Computed values

Compound, Symmetry, System, observed, Functional, Remark, Result
monoclinic AlInSc2N4, P2/m, -, -, GW (G₀W₀@PBE), -, calculated lowest direct bandgap 2.719 eV
In3AlB2N6, Cm, -, -, PBEsol, -, N(E) within ~0.4 eV of EF 0.081 states/eV per atom
cubic NiScP, F-43m, -, -, PBEsol+U, -, calculated bandgap 0.3 eV
tetragonal platinum(II) sulfide, P4_2/mmc, +2% biaxial strain parallel to (001), "unstrained PtS (tetragonal, B17, P42/mmc): optical gap = 0.8 eV (polycrystal)", GW (G₀W₀@PBE), -, calculated lowest direct bandgap 1.270 eV
tetragonal Sn3ZrO8, I-42m, -, -, PBEsol, doubtful, avg. NN distance at the Sn site (4 neighbors) 2.025 Å
monoclinic BiMn2CuSe4, Cm, -, -, PBEsol, -, harmonic mean of the directional hole effective masses 1.237 m_e; largest local spin magnetic moment μ_spin 3.873 μ_B
Sc3Ga5BAl3N12, P31m, -2% biaxial strain in the (10-10) plane, -, PBEsol, without LO-TO splitting, top zone-centre optical mode 827 cm^-1
orthorhombic Ru3MoTa2Si3, Amm2, -, -, r2SCAN+rVV10, doubtful: it includes the strain energy of another functional's geometry, enthalpy of formation -0.6 eV atom⁻¹
GeSiCSn, P3m1, -, -, optB88-vdW, -, N(E) within ~0.2 eV of EF 0.043 states/eV per atom
orthorhombic Zr2PbBaO6, Pmm2, "(001) biaxial strain, ε∥ = +3%, ε⊥ = 0", -, r2SCAN, doubtful, harmonic mean of the directional hole effective masses 1.726 m_e; E(ε) − E(0) 26.00 meV per atom
monoclinic ZrGeSi2O8, C2, "(100) biaxial strain, ε∥ = -4.5%, ε⊥ = 0", -, PBEsol, -, CBM effective mass 0.65 m_e
delta′-niobium nitride, -, at 10 GPa, NbN (P63/mmc) at ambient pressure: volume = 10.55 Å³/atom (diffraction), PET-OMAD-S (machine-learned potential), -, mean atomic volume 10 Å3/atom
orthorhombic TiSi2O6, C222, -, -, PBEsol, -, mean atomic volume 16 Å3/atom
Pb7Bi4Se13, C2/m, "+1% uniaxial strain along [100], other dimensions held", -, PET-OMAD-S (machine-learned potential), -, E(ε) − E(0) 0.516 meV per atom; uniaxial tensile stress (negative in compression) 0.568 GPa
tetragonal CaLi4N2, I4_1/amd, "(001) biaxial strain, ε∥ = +2.4%, ε⊥ = 0", -, PBE+D3(BJ), -, "E(ε) − E(0) 7.332 meV per atom; average in-plane normal stress (+ tensile, − compressive) 3.697 GPa"
rhombohedral WTa2N3, R32, -, -, revPBE, -, N(E) within ~0.2 eV of EF 0.377 states/eV per atom
molybdenum ditelluride, -, two-dimensional (2D) nanosheet, -, Stillinger-Weber (force field), without LO-TO splitting, top zone-centre optical mode 331 cm^-1
orthorhombic PbCsIClBr, Pmmm, +4.5% [010]/[100] shear strain, -, HSE06@PBE, -, calculated lowest direct bandgap 1.907 eV
wurtzite beryllium telluride, P6_3mc, -1.5% biaxial strain parallel to (0001), -, vdW-DF-cx, -, mean atomic volume 22 Å3/atom
orthorhombic ZrBaTe6, Amm2, +1.5% biaxial strain parallel to (001), -, PBE+D3(BJ), doubtful, N(E) within ~0.2 eV of EF 0.396 states/eV per atom
orthorhombic Nb3W4Ta, Cmmm, -, -, PET-MAD-S 1.6 (machine-learned potential), -, enthalpy of formation 0.0 eV atom⁻¹
zinc-blende gallium phosphide, F-43m, -1% biaxial strain parallel to (001), unstrained GaP (F-43m): volume = 20.24 Å³/atom (diffraction), PBEsol+D3(BJ), -, mean atomic volume 20 Å3/atom
trigonal lanthanum lutetium oxide, P3m1, -, "LaLuO3 (perovskite, Pnma): static permittivity = 22 (single crystal)", PBEsol, -, low-frequency dielectric constant 21
B2NP, Cmm2, -, -, PBE+D3, -, harmonic mean of the directional hole effective masses 0.467 m_e